First-principles data

Crystal, Space group, Case, Functional, Remark, Result, experiment
ZrSHCl, R3m, -1.2% uniaxial strain along [1-100], HSE06+D3(BJ), without LO-TO splitting, maximum zone-center phonon frequency (no LO-TO splitting) 1468 cm-1, -
CFKO3Sr, "P-6m2, hexagonal", -, GGA-PBEsol, -, E_f -2.49 eV/atom, -
In2O6TiZn, "R3, rhombohedral", -3% [0001] uniaxial strain, HSE, -, calculated smallest direct gap 4.226 eV, -
AlMgPt2, "P4/mmm, tetragonal", -, GGA-PBEsol, -, wavenumber of the lowest-lying optical phonon at the Brillouin zone centre (negative if imaginary) 76.03 cm-1; phonon-limited basal-plane resistivity at 300 K 4.501 μΩ cm; phonon-limited resistivity along the c axis at 300 K 3.799 μΩ cm; dimensionless electron–phonon coupling λel-ph 0.186; mean free path of electrons at 300 K 39.20 nm, -
Bi2O4Sr, "R-3m, rhombohedral", +4.5% [11-20] uniaxial strain, rVV10, -, cell length c 29.39 Å; mass density 6.830 g/cc; average distance from each atom to its closest neighbor 2.193 Å; min. Sr–1NN distance 2.543 Å; maximum distance from Sr to its first-shell neighbors 2.608 Å; average lateral strain -2.120 %, unstrained Bi2O4Sr (C2/m): density = 7.392 g/cm³ (from XRD lattice parameters)
Ba2MnZn2As2O2, I4/mmm, "+1% biaxial strain in the (001) plane, other dimensions held", PET-OMat-S (machine-learned potential), without LO-TO splitting, maximum zone-center phonon frequency (no LO-TO splitting) 387 cm-1, -
K2Se2Zn, "Ibam, orthorhombic", -, LDA, -, mean atomic volume 27.3 Å³ per atom, -
AsCaMg2P, "P3m1, trigonal", -, r²SCAN, -, Debye temperature from elastic wave velocities 452.1 K, -
LiNa2NbS4, "P-42m, tetragonal", -, HSE, -, mean atomic volume 36.3 Å³ per atom, -
CVW, "P-3m1, trigonal", -, r²SCAN, -, phonon-limited basal-plane resistivity at 300 K 14.30 μΩ cm; phonon-limited resistivity along the c axis at 300 K 11.52 μΩ cm; dimensionless electron–phonon coupling λel-ph 0.351; mean free path of electrons at 300 K 7.651 nm, -
Ba2AgP, R-3m, -, r²SCAN, -, mean atomic volume 38.6 Å³ per atom, -
orthorhombic NiGe, Pnma, -, HISS, -, D(E) averaged from about 0.4 eV below to about 0.4 eV above EF 0.196 states/eV per atom, -
beryllium selenide (BeSe), "P42/mnm, tetragonal", +2% [001] uniaxial strain, PET-MAD-S 1.6 (machine-learned potential), -, strain energy per atom 3.077 meV per atom; uniaxial normal stress (compression negative) 2.649 GPa, -
ordered In0.6Ga0.4P0.6As0.4, "Imm2, orthorhombic", biaxially strained by +2% in the (001) plane, GGA-PBEsol, -, strain energy per atom 5.572 meV per atom; mean in-plane stress σ∥ (positive = tensile) 1.801 GPa, -
mercury sulfide (HgS), "P42/mnm, tetragonal", -, HISS, -, mean atomic volume 26.7 Å³ per atom, HgS (F-43m): volume = 25.05 Å³/atom (diffraction)
barium oxide (BaO), "P63mc, hexagonal", -, r2SCAN+D3(BJ)-ATM, without LO-TO splitting, maximum zone-center phonon frequency (no LO-TO splitting) 375 cm-1, BaO (Fm-3m): highest zone-centre phonon = 146 cm⁻¹ (infrared TO mode)
cadmium sulphide (CdS), "P42/mnm, tetragonal", "uniaxially strained by -3.6% along [110], zero transverse strain", GGA-PBEsol, doubtful, εs 8.8, unstrained CdS (P63mc): static permittivity = 9.12
Ca3EuZn2, "P4mm, tetragonal", -, PET-OMat-S (machine-learned potential), -, mean atomic volume 30.9 Å³ per atom, -
Ag5O3Zr, "P31m, trigonal", -, GGA-PBEsol, -, E_f -0.79 eV/atom, -
SrRu2O6, P-31m, +1.5% shear strain between [1-100] and [0001], PET-OMAD-S (machine-learned potential), -, strain energy per atom 0.365 meV per atom; shear stress σs 0.593 GPa, -
NaScSe2, "R3m, rhombohedral", -, HSE, -, calculated band gap 2.38 eV, -
copper(I) nitride (Cu3N), "P6322, hexagonal", -, PBEsol+SOC, -, calculated band gap 0.00 eV, "Cu3N (anti-ReO3, Pm-3m): optical gap = 1.92 eV (UV-vis absorption)"
Cd2HfO6Sn, "R3, rhombohedral", biaxially strained by -1.5% in the (0001) plane, r²SCAN, -, strain component in the direction normal to (0001) 1.729 %, -
BaNa4P2, "R-3m, rhombohedral", -, PET-MAD-S 1.6 (machine-learned potential), without LO-TO splitting, maximum zone-center phonon frequency (no LO-TO splitting) 254 cm-1, -
Ge3Si5, I-42m, -, SevenNet-0 (machine-learned potential), -, wavenumber of the lowest-lying optical phonon at the Brillouin zone centre (negative if imaginary) 122.1 cm-1, -
BGa4P4Sb, "R3m, rhombohedral", at 3 GPa, r²SCAN, -, D(E) averaged from about 0.2 eV below to about 0.2 eV above EF 0.103 states/eV per atom, -
Mo2P4TaW, "Fmm2, orthorhombic", -, PET-OMat-S (machine-learned potential), -, mean atomic volume 14.9 Å³ per atom, -
OSZr2, "P63/mmc, hexagonal", -, MACE-MPA-0 (machine-learned potential), -, "c44 76.78 GPa; ν_VRH 0.400; speed of sound (longitudinal, polycrystalline) 6.181 km s⁻¹; transverse acoustic velocity vT in polycrystalline form 2.525 km s⁻¹; Debye temperature from elastic wave velocities 339.5 K", -
Mg6SnZr, "Amm2, orthorhombic", -, GGA-PBEsol, -, E_f -0.06 eV/atom, -
Fe2Ge2La, "I4/mmm, tetragonal", -, MACE-MPA-0 (machine-learned potential), -, wavenumber of the lowest-lying optical phonon at the Brillouin zone centre (negative if imaginary) 83.96 cm-1, -
AlGeNi, "F-43m, cubic", -, N12, -, mean atomic volume 14.3 Å³ per atom, -
MoNb5, "Cmmm, orthorhombic", -1.2% [010] uniaxial strain, GGA-PBEsol, without LO-TO splitting, maximum zone-center phonon frequency (no LO-TO splitting) 237 cm-1, -